Simulation summary

formula & symmetry & case & observed & functional & remark & result \\
\hline
LiPd & P$\bar{6}$m2 & - & - & PBE & - & frequency of the lowest Γ-point optical mode (negative values denote imaginary frequencies) 188.2 1/cm \\
NbFeAs & F$\bar{4}$3m & - & - & HSE03 & - & calculated band gap E$_g$ 1.20 eV \\
cubic AlP & - & - & band gap = 2.43 eV & GW (G₀W₀@PBEsol) & - & calculated band gap E$_g$ 2.21 eV \\
Ta$_3$Ni & Pm$\bar{3}$m & - & - & PBEsol & - & V/N 16.0 Å³/atom \\
HfNb3C4 & Pm-3m & - & - & PBE & - & D(E) averaged from about 0.4 eV below to about 0.4 eV above E$_F$ 0.334 states/eV per atom; frequency of the highest optical mode at Γ in the computed cell 638.8 1/cm \\
CoGa$_3$ & P4/mmm & on the lattice of CoAl3 & - & PBEsol & - & mean nearest-neighbour distance 2.524 Å; Ga-site bond distance averaged over the first neighbor shell 2.773 Å \\
ilmenite NaSbO3 & R-3 & - & band gap = 3.6 eV (ilmenite) & LDA & - & calculated E$_g$^dir 2.853 eV \\
3C-SiC & F-43m & +2% biaxial strain in the (110) plane & unstrained SiC (zincblende, F-43m): electron mass = 0.31 m_e & GFN1-xTB (tight binding) & - & electron band mass 0.44 mₑ \\
GaAl2AsSb2 & Cm & - & - & PBEsol & without LO-TO splitting & highest optical phonon frequency at Γ 340 1/cm \\
B11 ZrAg & P4/nmm & at 6 GPa & - & PBEsol & - & phonon contribution to the basal-plane electrical resistivity at room temperature 12.62 μΩ cm; phonon-induced electrical resistivity in the c direction at room temperature 13.91 μΩ cm; electron-phonon coupling constant λ 0.260; electronic mean free path ℓ at room temperature 10.03 nm \\
InScN2 & P-4m2 & - & - & PBE0 & - & calculated band gap E$_g$ 3.00 eV \\
NaCl-type SrS & - & +1.5% biaxial strain in the (001) plane & unstrained SrS (Fm-3m): band gap = 4.1 eV & HSE06@PBE & - & calculated band gap E$_g$ 3.49 eV \\